r²SCAN run on CuSc3O6 in R3 finished: average volume per atom = 11.1 Å3/atom
r²SCAN run on tetragonal WP in I41md finished: average volume per atom = 14.8 Å3/atom; vs measured: WP (Pnma): volume 14.39 Å³/atom (diffraction)
r²SCAN+rVV10 run on hexagonal NaCaSnON in P63mc finished: average volume per atom = 16.1 Å3/atom
r²SCAN run on cubic CrZn12 in Im-3, nonmagnetic calculation finished: average volume per atom = 14.6 Å3/atom
r²SCAN run on monoclinic Sc2S3 in C2/m finished: average volume per atom = 21.9 Å3/atom
r²SCAN run on triclinic Sr3Ca3CuNi4O15 in P1 finished: average volume per atom = 12.1 Å3/atom
r²SCAN run on monoclinic ordered Cs2Li2CuGaSe2.5S1.5 in C2 finished: average volume per atom = 25.1 Å3/atom
r²SCAN run on CsGaS2-mC64 finished: average volume per atom = 28.6 Å3/atom
r²SCAN+rVV10 run on tetragonal BaSrInO3Cl in P4/nmm finished: average volume per atom = 17.9 Å3/atom
r²SCAN run on trigonal Zr27O11 in P321 finished: average volume per atom = 17.1 Å3/atom
r²SCAN+rVV10 run on Pb4Pt3Sn5O24 in P2 finished: average volume per atom = 12.3 Å3/atom
r²SCAN run on cubic Er8Os5Cu3 in Pm-3m finished: average volume per atom = 19.1 Å3/atom
r²SCAN run on trigonal Ti3Nb2N6 in P-3m1 finished: average volume per atom = 9.9 Å3/atom
r²SCAN+rVV10 run on Zn2GeO4 in R-3 finished: average volume per atom = 13.2 Å3/atom; vs measured: volume 13.41 Å³/atom (diffraction)
r²SCAN run on cubic Pt2Ga3Ge in Pn-3m finished: average volume per atom = 17.6 Å3/atom
r²SCAN run on monoclinic Li47TcO23N in Pm finished: average volume per atom = 7.9 Å3/atom
r²SCAN run on orthorhombic Ta3Be2Si in Fddd finished: average volume per atom = 13.6 Å3/atom
r²SCAN+rVV10 run on tetragonal Lu3MgAs3Te in P4/nmm finished: average volume per atom = 23.4 Å3/atom
r²SCAN run on K3AlO3 in C2/m finished: average volume per atom = 17.2 Å3/atom
r²SCAN+rVV10 run on rhombohedral Ba3SiO in R-3 finished: average volume per atom = 33.0 Å3/atom
r²SCAN run on cubic VMoTc2 in Fm-3m finished: average volume per atom = 14.3 Å3/atom
r²SCAN run on hexagonal Ba3Si2O7 in P63/mmc finished: average volume per atom = 16.6 Å3/atom
r²SCAN+U run on monoclinic Ni(HCO3)2 in P21/c finished: average volume per atom = 9.1 Å3/atom
r²SCAN run on hexagonal ScZrCu2As3 in P63mc finished: average volume per atom = 18.3 Å3/atom